Calculated properties

r²SCAN predicts that monoclinic Al2As6Ga5Sb [Cm] has a calculated widest band gap in the vicinity of the Fermi level of 0.250 eV and a calculated energy of the lowest unoccupied state relative to the highest occupied state of 0.250 eV. r²SCAN gives YSc7 [Fm-3m] a cell parameter a of 9.406 Å. rev-vdW-DF2 gives a (010)-oriented surface of orthorhombic C5Ta3W2 [Immm] (d_slab = 8.8 Å) (remark: doubtful: it includes the strain energy of another functional's geometry) a surface energy of 1.79 J/m^2. HSE gives a (010)-oriented surface of monoclinic Ge4S2SeTe [P21/m] (d_slab = 3.9 Å) an EA of 3.79 eV. r2SCAN+SOC gives neutral antisite Sr on the Al sublattice (site 1 of 3) in tetragonal Al4InSr2Zn3 [P-4m2] (30-atom host supercell, chemical potentials taken from the elemental phases) (remark: doubtful: it includes the strain energy of another functional's geometry) a defect formation energy of 1.85 eV. MACE-MPA-0 (machine-learned potential) predicts that cubic CIn2Y6 [Fm-3m] has a formation enthalpy of -0.46 eV/atom. HSE gives a (11-20)-oriented surface of rhombohedral F6KOs [R-3] (d_slab = 11.3 Å) a calculated band gap of 3.50 eV. r2SCAN+rVV10 gives a Mn dopant on a Nb site (12-fold site) in tetragonal B2Nb3 [P4/mbm] (doped with 8.33% manganese) a density of states within about 0.4 eV of the Fermi energy of 0.324 states/eV per atom. PET-OMat-S (machine-learned potential) predicts that rhombohedral Co2Ir3 [R-3m] has a frequency of the lowest Γ-point optical mode (negative values denote imaginary frequencies) of 63.52 cm^-1. MS-PBEl gives a sheet of Pb2CdO2I2 a valence band maximum below the vacuum level of 5.66 eV. LDA (VWN) predicts that monoclinic BiHg4In2SbSr2 [Cm] (remark: doubtful: it includes the strain energy of another functional's geometry) has a formation energy referenced to the C2/m phases of SrHg2InBi and SrHg2InSb of 1.045 meV atom⁻¹. HISS+SOC predicts that a (110)-oriented surface of tetragonal AuZr3 [P4/mmm] (d_slab = 9.0 Å) has a calculated band gap of 0.00 eV. Measurements on bulk AuZr3 (Pm-3n) find a band gap of 0 eV (a metal, no gap). optB88-vdW gives a (110) film of Al2PAs (about 8 Å thick, with Sb for the outermost As) a valence band maximum below the vacuum level of 5.53 eV. GGA-PBEsol predicts that a vanadium dopant on a Nb site in orthorhombic Nb2NiSi2 [Immm] (doped with 7.14% vanadium) has a density of states within about 0.4 eV of the Fermi energy of 0.372 states/eV per atom. r2SCAN+rVV10 predicts that Cu3Au-type MnPt3 (remark: doubtful) has a spin polarization ratio near the Fermi energy of 11.57 %. HSE gives a (11-20)-oriented surface of hexagonal CCrMo2N2 [P-6m2] (d_slab = 8.5 Å) a density of states within about 0.2 eV of the Fermi energy of 0.329 states/eV per atom.